When AgCuS [Cmcm] is calculated with DFT (r2SCAN), the highest hole effective mass in any crystal direction is 2.465 m_e, the splitting between the top two valence bands at the VBM is 0.38 eV and the averaged effective mass of the heavier carrier type (electron or hole) is 0.67 m_e. We ran PBEsol, at 300 K with vibrations on Be2Mo6C7 [R3m, no. 160] and found that its V(300 K) from PBEsol including phonons is 9.47 Å^3/atom. We ran DFT (r2SCAN) on Ga2CaSiO6 [C2, no. 5] and found that its ΔH_f is -2.68 eV atom⁻¹. When ZrSrO3 [Pnma, no. 62] (start: HSE06) is calculated with GW (G₀W₀@HSE06), the theoretical bandgap energy is 6.31 eV. We ran PBEsol, Reuss's bound at 300 K on ZnTb [Pm-3m, no. 221] and found that its PBEsol Reuss bulk modulus K_R at 300 K is 63 GPa. When Ti2Mo3Si3 [Cmcm] is calculated with r²SCAN+rVV10, the magnetization M is 0.00 Bohr magnetons per atom. We ran DFT-PBE on Sn3Ba [P6_3/mmc, no. 194] (compare: mixture) and found that its DFT-PBE atomic volume is 32.41 Å^3/atom and its formation energy (DFT-PBE) is -0.474 eV atom⁻¹. In experiments on it, the volume is 30.93 Å³/atom (120 K, diffraction) and the formation enthalpy is -189 kJ/mol (from Ba and grey Sn). We ran r²SCAN+rVV10 on PdSrAs2 [Pmmm, no. 47] and found that its calculated density is 5.94 g/cc, its E_compound − E_competing phases is 100 meV/atom, its cohesive energy of the solid is 3.92 eV atom⁻¹ and its total density of states (TDOS) at E_F is 0.36 per eV per atom. When AgLiTe [F-43m, no. 216] is calculated with r²SCAN+rVV10, the mean atomic volume is 23.7 Å^3/atom. When rock-salt SrS [Fm-3m] is calculated with DFT (r2SCAN), the constant-volume dP/dT at 300 K calculated with the r2SCAN functional is 2.01 MPa/K and the adiabatic compression heating coefficient at 300 K calculated with the r²SCAN functional is 8.2 K/GPa. When CdIn2 [I4/mmm] is calculated with DFT (r2SCAN), the ⟨ε_2^inter⟩ (λ = 800–2500 nm) is 42.4, the average 700–1350 nm optical absorption per particle volume for a small spherical nanoparticle in water is 1.0 μm² per μm³ and the average 400–700 nm optical absorption per particle volume for a small spherical nanoparticle in water is 3.5 μm² per μm³. When AuLi3O2 [Fmmm, no. 69] is calculated with DFT (r2SCAN), the ΔH_f is -1.50 eV atom⁻¹.